Computed values

Calculations on antimony(V) oxide (Sb2O5) (P21/c, no. 14) with SCAN yield a calculated band gap of 0.9 eV. When Sb2O5 (phase not stated) is measured, the band gap is 3.0 eV (anodic passive film on the metal).
With GW (G0W0 from PBE), we obtain for KCu3O2 (R-3m, no. 166) (under 2.5 GPa) a calculated band gap of 2.7 eV.
Calculations on a two-dimensional structure of SnHgSe2 with HSE06@PBE yield a calculated band gap of 2.0 eV.
Calculations on MgVAsO6 (Cm, no. 8) with DFT-HSE06 yield a calculated band gap of 3.9 eV.
Calculations on Ni4B3 (Pnma) (-3% biaxial strain in the (001) plane) with DFT-r2SCAN yield a calculated band gap of 0.0 eV.
With DFT-PBE, we obtain for a two-dimensional structure of WSeTe (under an in-plane biaxial strain of +1%) a calculated band gap of 1.2 eV.
With DFT-PBE, we obtain for ZrWSe5 (I4mm, no. 107) (under 3 GPa) a calculated band gap of 0.0 eV.
Calculations on C15 TaCo2 (Fd-3m) (on the lattice of ZrCo2) with DFT-PBE yield a calculated band gap of 0.0 eV.
Calculations on ordered Ba0.5Sr0.5TiO3 (Pmm2, no. 25) with DFT-PBEsol yield a calculated band gap of 1.8 eV. As measured, Ba0.5Sr0.5TiO3 (alloy, Pm-3m) has an optical gap of 3.96 eV (film).
With DFT-HSE06, we obtain for ordered Sn0.25Si0.75 (P-4m2, no. 115) a calculated band gap of 0.7 eV.
Calculations on Ba2ZrSnO6 (Fm-3m, no. 225) with mBJ yield a calculated band gap of 5.1 eV. Measurements on BaZr0.5Sn0.5O3 (alloy, Pm-3m) find a band gap of 4.2 eV (UV-vis diffuse reflectance at room temperature).
Calculations on pyrochroite MnH2O2 with r²SCAN+rVV10 (remark: not the ground state) yield a calculated band gap of 1.2 eV.
Calculations on cotunnite-type magnesium hydride with WC yield a calculated band gap of 1.8 eV.
Calculations on lanthanum niobate (LaNbO4) (P-4m2, no. 115) (at the lattice parameters of YNbO4) with DFT-PBE yield a calculated band gap of 1.1 eV. In experiments on LaNbO4 (C2/c), the optical gap is 4.35 eV (from a fit that allows for excitons, at an unstated temperature, by diffuse reflectance, on a powder).
Calculations on alpha-quartz silica with HSE06@PBE yield a calculated band gap of 7.5 eV. When it is measured, the band gap is 9.0 eV (quartz, approximate).
With DFT (LDA), we obtain for InAl2Sb3 (I-4m2, no. 119) a calculated band gap of 0.8 eV.